| Compound | Symmetry | System | observed | Functional | Remark | Result |
|---|---|---|---|---|---|---|
| trirutile CoTa2O6 | - | (001) slab, 9.0 Å thick | - | r²SCAN | - | electron affinity χ 5.02 eV |
| CrCTe | Pmn21 | - | - | AM05 | - | average DOS within approximately ±0.2 eV of the Fermi level 0.362 states/eV per atom; spin polarization ratio near the Fermi energy 58.67 %; largest local spin magnetic moment μ_spin 2.229 Bohr magnetons |
| YSc5In2N8 | R3m | neutral Cu in an interstitial position (Cu_i), relative to the pure elements, supercell of 48 atoms | - | r²SCAN | - | formation energy 4.84 eV |
| WGeSi | C2/m | (001) surface, 18.1 Å film | - | GGA-PBEsol | - | mean nearest-neighbour (NN) spacing 2.599 Å; film thickness (nucleus to nucleus) 17.02 Å; minimum nearest-neighbour distance 2.530 Å |
| rutile GeO2 | - | neutral O monovacancy (V_O), O-rich limit, 24-atom supercell | - | GGA-PBE | - | formation energy 4.29 eV |
| ordered Hf0.5Zr0.5S2 | P2/m | two-dimensional crystal, number of layers: 2 | - | HSEsol | - | theoretical energy band gap 1.74 eV |
| ordered W0.5Mo0.5Se1.5Te0.5 | P3m1 | neutral W monovacancy (V_W), relative to the pure elements, supercell of 24 atoms | - | LAK | doubtful: it includes the strain energy of another functional's geometry | formation energy 4.59 eV |
| ordered Ga0.6Al0.4P0.6As0.4 | Cm | - | - | GGA-PBE | - | theoretical largest gap near E_F 1.488 eV; theoretical energy gap between occupied and unoccupied states 1.488 eV |
| ordered GeS0.5Se0.5 | Pmc21 | two-dimensional crystal, number of layers: 2 | - | HSE06@PBE | doubtful | electron affinity χ 3.21 eV |
| InGa2Se3 | - | Ge substituting for In (site 2 of 2) in a sheet, 25% Ge | - | LDA | doubtful | workfunction 4.35 eV |
| MgGeN2 | R-3m | Ag at the Mg position (Ag_Mg), 1/7 substitution | - | r²SCAN | - | unit-cell parameter a 2.974 Å; cell parameter along the c axis 15.13 Å; average distance from the impurity site to the 6 nearest atoms 2.283 Å; volume change per atom 2.730 % |
| RuSe2 | Pa-3 | - | a = 5.93 Å (C2 (pyrite type), diffraction) | r²SCAN | - | unit-cell parameter a 5.971 Å |
| PbTiO3 | R3m | - | PbTiO3 (P4mm): volume 12.66 Å³/atom (90 K, diffraction) | PET-OMat-S+D3(BJ) (machine-learned potential) | - | volume 12.6 Å^3/atom |
| ordered Si1.5Ge0.5C | Cc | (010) slab, 10.1 Å thick | - | PET-OMat-S (machine-learned potential) | - | surface energy 1.35 J/m^2 |
| CaC2-II | - | (010) slab, 8.2 Å thick | - | GGA-PBEsol | - | VBM depth below vacuum 5.30 eV |
| VOTe | Cmmm | (100) surface, 6.4 Å film | - | GGA-PBE | - | mean nearest-neighbour (NN) spacing 2.067 Å; film thickness (nucleus to nucleus) 5.628 Å; minimum nearest-neighbour distance 1.715 Å |
| InS | P63/mmc | - | InS (Pnnm): formation enthalpy -138.1 kJ/mol (298.15 K) | LDA | doubtful: it includes the strain energy of another functional's geometry | formation enthalpy -0.60 eV atom⁻¹ |
| ordered Ge1.5Si1.5N4 | P-6 | neutral N monovacancy (V_N) (next to 3 Si), 28-atom host supercell | - | GGA-PBE | - | total spin magnetic moment of the cell 1 Bohr magnetons; largest local spin magnetic moment μ_spin 0.048 Bohr magnetons |
| wurtzite ZnTe | P63mc | I substituting for Te, 1 in 18 | - | GGA-PBEsol | - | unit-cell parameter a 4.316 Å; cell parameter along the c axis 7.025 Å; average distance from the impurity site to the 4 nearest atoms 2.841 Å; volume change per atom 1.496 % |
| NbMo | - | (100) surface slab, roughly 8 Å in thickness, outermost Mo sites occupied by Ta | - | GGA-PBEsol | doubtful | average DOS within approximately ±0.2 eV of the Fermi level 1.037 states/eV per atom |
| iridarsenite (IrAs2) | - | (010) slab, 6.1 Å thick | bulk IrAs2 (arsenopyrite type, P21/c): optical gap 1.0 eV (powder, 298 K, approximate value, diffuse reflectance) | HSE06@PBE | - | theoretical energy band gap 0.84 eV |
| Fe4Ni3 | C2/m | - | - | EAM (force field) | - | shear modulus (VRH average) 80.58 GPa; Young's modulus (Voigt–Reuss–Hill average) 213.0 GPa; Hill-averaged Poisson ratio 0.322; isotropic aggregate V_P 6.037 km/s; v_t (polycrystal) 3.096 km/s; elastic Debye temperature θ_D 460.5 K |
| Ta3As2P | Imm2 | (010) slab, 5.1 Å thick | - | GGA-PBEsol | - | average DOS within approximately ±0.2 eV of the Fermi level 0.715 states/eV per atom |
| ordered Sb2Se1.5Te1.5 | P1 | neutral antisite Se on the Te sublattice (Se_Te) (site 3 of 3), relative to the pure elements, supercell of 30 atoms | - | GGA-PBE | - | formation energy -0.15 eV |
| NiAl | - | (110) film, about 14 Å thick, with Mg for the outermost Al | - | GGA-PBE | - | mean nearest-neighbour (NN) spacing 2.473 Å; separation of the outermost nuclei along the surface normal 13.13 Å; substituent–host nearest-neighbor distance in the film 2.576 Å |
| Al3PAs2 | Cm | Cd at the Al position (Cd_Al) (site 2 of 6), 1/18 substitution | - | LDA | doubtful: it includes the strain energy of another functional's geometry | energy of substitution 1.85 eV |
| Mn3Fe3Si2 | P-6m2 | Ga substituting for Si (site 1 of 2), 25% Ga | - | TPSS | - | average DOS within approximately ±0.4 eV of the Fermi level 0.884 states/eV per atom; spin polarization ratio near the Fermi energy 2.97 %; total spin magnetic moment of the cell 18.45 Bohr magnetons; largest local spin magnetic moment μ_spin 1.586 Bohr magnetons |
| monoclinic NaOH | P21/m | (010) slab, 8.4 Å thick | - | HSE06@PBE | - | electron affinity χ 1.38 eV |
| Y2Sc2AlN5 | Cm | - | - | r²SCAN | - | unit-cell parameter a 10.73 Å; length of lattice vector b 3.226 Å; cell parameter along the c axis 8.027 Å |
| SbI3ClF7 | P1 | - | - | r2SCAN+D3(BJ)-ATM | - | ΔE_mix vs. P-1 SbI3Cl8 and P-1 SbI3F8 20.84 meV atom⁻¹ |
| Hf4TiSnSi2O16 | P-4m2 | - | - | PBEsol+U | - | reciprocal of the direction-averaged inverse hole effective mass 7.749 mₑ |
| In2AlAs3 | I-4m2 | - | - | GGA-PBE | - | unit-cell parameter a 4.263 Å; cell parameter along the c axis 18.09 Å; mass density 4.862 g cm⁻³; mean nearest-neighbour (NN) spacing 2.586 Å; minimum nearest-neighbour distance 2.518 Å |